First-principles data

PbSnZnCl6 (space group P312, trigonal), lattice fixed to that of CdSnPbCl6 / PBE (remark: doubtful) / hole mass (harmonic mean over directions) 0.734 m_e
AlYSc2N4 (space group Pmmm, orthorhombic), 5 GPa / SCAN / volume 11 Å³/atom
Ga2SrLi2 (space group I4/mmm, tetragonal), +1% biaxial strain parallel to (001) / PBE / calculated band gap 0.0 eV
MoS2, atomically thin sheet, uniaxially strained in-plane by -0.8%, normal to a shortest lattice vector / GFN1-xTB (tight binding) / energy relative to the unstrained cell 0.495 meV/atom / uniaxial stress, positive in tension -0.644 N/m
WNb6C2N5 (space group P3m1, trigonal), +1.5% biaxial strain parallel to (0001) / PW91 / calculated band gap 0.0 eV
Ga4Cr (space group C2/m, monoclinic), -2% biaxial strain parallel to (001) / PBEsol / density of states within about 0.4 eV of the Fermi level 0.496 states/eV per atom / largest spin moment on one atom 2.368 μB
Pb2GeS3 (space group P-3m1, trigonal), -1.2% biaxial strain parallel to (0001) / SevenNet-l3i5 (machine-learned potential) / volume 24 Å³/atom
InSc4N5 (space group C2/m, monoclinic), +1% biaxial strain parallel to (001) / PBEsol / mean electron mass 0.44 m_e
CuCs2SbF6 (space group P4/mmm, tetragonal), 10 GPa / PBE0 / calculated band gap 0.6 eV
Nb4C2PS (space group P-6m2, hexagonal) / SevenNet-l3i5 (machine-learned potential) / volume 14 Å³/atom
wurtzite HgTe (space group P63mc), -1.5% biaxial strain in the (11-20) plane / LDA (remark: without LO-TO splitting) / top optical phonon 146 cm-1; vs experimental value: HgTe (zinc blende, F-43m): highest zone-centre phonon = 116 cm⁻¹ (film, 1.5 K, resonant Raman scattering)
ZrAl2PbO6 (space group Imm2, orthorhombic), -1.5% biaxial strain parallel to (010) / PBEsol / volume 10 Å³/atom